First-principles data

beta-CsPbBr<sub>3</sub>, -1% axial strain in the [100] direction
functional: HSE06 hybrid DFT
unit cell dimension c: 6.040 Å
calculated density: 4.677 g/cm³
mean nearest-neighbor separation: 3.154 Å
shortest Pb–X distance (X in the first shell): 3.003 Å
maximum first-shell bond length around lead: 3.020 Å
mean ε<sub>trans</sub>: 0.355 %
measured: unstrained CsPbBr3 (orthorhombic, Pnma): density 4.87 g/cm³ (300 K)

Ba2Pt3CuSn4 (P-4m2), +3% uniaxial strain along [001]
functional: PET-OMAD-S (machine-learned potential)
energy relative to the unstrained structure: 3.614 meV per atom
uniaxial stress (+ tensile, − compressive): 1.679 GPa

tetragonal Mn<sub>14</sub>CrCo (P4/mmm, tetragonal), at 4 gigapascals
functional: r2SCAN meta-GGA
unit cell dimension a: 4.903 Å
unit cell dimension c: 6.888 Å
calculated density: 8.827 g/cm³
mean nearest-neighbor separation: 2.434 Å
shortest Cr–X distance (X in the first shell): 2.451 Å
maximum first-shell bond length around chromium: 2.461 Å

IrNi6 (R-3m)
functional: r2SCAN meta-GGA
magnetic moment: 0.8 μB/atom

triclinic C<sub>3</sub>H<sub>5</sub>NTe<sub>2</sub> (P-1, triclinic)
functional: r2SCAN meta-GGA
remark: doubtful
electron effective mass m*: 1.17 m₀

ordered In0.1Ga0.1Al0.8As0.4Sb0.6 (Pm)
functional: DFT (PBEsol)
median of the optical transition energies: 3.612 eV

27H-SiC (P3m1), +1% biaxial strain in the (0001) plane
functional: r2SCAN+D3(BJ)-ATM
energy relative to the unstrained structure: 3.963 meV per atom
avg. in-plane stress (+ = tension): 6.070 GPa

orthorhombic Mg<sub>2</sub>SnSe<sub>4</sub> (Cmc2<sub>1</sub>, orthorhombic)
functional: GW (G0W0 from HSE06)
calculated band gap: 1.1 eV

triclinic C<sub>9</sub>H<sub>5</sub>N (P-1, triclinic), (001)-plane biaxial strain: -0.75%
functional: r2SCAN+D3(BJ)
maximum first-shell bond length around hydrogen: 1.085 Å
strain component in the direction normal to (001): 0.546 %

anti-CdCl2-type Y<sub>2</sub>C
functional: DFT (PBEsol)
volume: 22 Å3/atom
measured: volume 22.71 Å³/atom (diffraction)

LiCa2AgCl6 (R3), at 1.5 GPa
functional: DFT (PBEsol)
electron effective mass m*: 0.48 m₀

tetragonal LiCa<sub>2</sub>AlSe<sub>4</sub> (I-4, tetragonal)
functional: r2SCAN meta-GGA
C13: 32.23 GPa
C33: 30.64 GPa
C44: 16.24 GPa
Poisson's ratio (Hill): 0.386
longitudinal wave velocity of the polycrystalline aggregate: 3.783 km/s
polycrystalline shear wave velocity: 1.633 km/s

tetragonal HfTiV<sub>2</sub>Ge<sub>2</sub> (I4mm, tetragonal)
functional: r2SCAN meta-GGA
volume: 16 Å3/atom

hexagonal Co<sub>7</sub>Pd (P-6m2, hexagonal)
functional: MEAM (force field)
C44: 76.40 GPa
Poisson's ratio (Hill): 0.318
longitudinal wave velocity of the polycrystalline aggregate: 6.417 km/s
polycrystalline shear wave velocity: 3.319 km/s
elastic Debye temperature θ<sub>D</sub>: 485.6 K

cubic Cr<sub>3</sub>Sn (Pm-3n, cubic)
functional: SOGGA
compression modulus: 223 GPa

tetragonal CuCd<sub>2</sub>GaS<sub>4</sub> (I-42m, tetragonal)
functional: r2SCAN meta-GGA
formation energy from the elements: -0.7 eV per atom